Calculated properties

La2Zn2Al4SiGe [Amm2] | r2SCAN+SOC | energy of formation -0.49 eV/atom
V2O5 [P-1], at 3 GPa | GGA-PBEsol | volume 11.8 Å³/atom; vs lab value: V2O5 (Pmmn) at ambient pressure: volume = 12.65 Å³/atom (diffraction)